First-principles data

Task: estimate the PBE result for a substitutional Zr impurity at the La site (Zr_{La}) in LaZnSbS (P4/nmm) (1/8 substitution).
Answer: substitution energy 1.9 eV

Q: What does PBE give for In4AsN3 (Pm-3m) (remark: doubtful: it includes the strain energy of another functional's geometry)?
A: The energy of formation is 0.6 eV/atom.

Task: estimate the r2SCAN result for a (11-20)-oriented PbCdSeTe surface (R3m) (slab thickness = 6.4 Å).
Answer: ionization energy 5.2 eV

Task: estimate the PBE+D3 result for LiSi2N3 (Cmc2_1).
Answer: calculated band gap 5.2 eV
In the lab, it shows an optical gap of 6.4 eV (the energy of exciton creation, at an unstated temperature, by diffuse reflectance).

Task: estimate the PET-OMat-S+D3(BJ) (machine-learned potential) result for CuCd2ScS4 (I-42m).
Answer: shear modulus (Hill average) 13.05 GPa, Young's modulus (Hill average) 36.78 GPa, elastic constant C11 77.40 GPa, elastic constant C12 62.34 GPa, elastic constant C13 62.93 GPa and elastic constant C33 77.95 GPa

Q: What does HSE06@PBE give for a (100) thin film of TaPO5 (~10 Å thick, indexed on the ordered crystal's axes)?
A: The calculated band gap is 4.5 eV.

Q: What does PBE give for HfMoCN (P3m1)?
A: The energy of formation is -0.6 eV/atom.

Q: What does PBEsol give for YSc2In2N5 (Immm) (remark: doubtful)?
A: The mean electron mass is 0.63 m_e.